* ordered Mg0.5Zn0.5O [Cm]: DFT (PBEsol) E_f -2.10 eV/atom
* SnB2VO6 [R-3], uniaxially strained by -0.8% along [0001]: HSE06 hybrid DFT average Poisson strain 0.156 %
* HfNi2Si2 [I4/mmm]: DFT-LDA density of states N(E) averaged over approximately EF ± 0.2 eV 0.520 states/eV per atom
* Li2HCl [R-3m], +1% equibiaxial strain in (0001): vdW-DF-cx cell volume per atom 13.5 Å³/atom
* Ti3VC2P2 [P3m1]: r2SCAN+rVV10 density of states N(E) averaged over approximately EF ± 0.4 eV 0.439 states/eV per atom
* Li2UO4 [I4/mmm]: HSE06 hybrid DFT calculated E_gap 4.16 eV
* BaFe2SnO6 [P4/mmm]: r2SCAN meta-GGA crystal density 6.574 g/cm³, mean NN distance 2.087 Å, unit cell dimension a 3.893 Å, lattice parameter c 7.730 Å, average distance from the Fe site to its 6 nearest neighbors 1.942 Å
* CoCuAl [Imma]: r2SCAN meta-GGA density of states N(E) averaged over approximately EF ± 0.2 eV 0.436 states/eV per atom, spin polarization near the Fermi level 8.57 %, max. atomic spin moment ms 1.365 Bohr magnetons
* TeSe3O8 [C2]: r2SCAN meta-GGA calculated E_gap 3.21 eV
* La2NiSnO6 [P4/mmm], at 4.5 GPa: LAK calculated E_gap 0.41 eV
* hexagonal LiO [P63/mmc], +1.5% uniaxial strain along [1-100], other dimensions held: DD-r2SCANH calculated Eg^dir 6.626 eV, median photon energy hν for optical transitions 15.08 eV; vs lab value: unstrained LiO (P63/mmc): optical gap = 3.0 eV (powder, 295 K, UV/Vis diffuse reflectance)
* Ti7Te [Fm-3m]: HSE06 hybrid DFT calculated E_gap 0.00 eV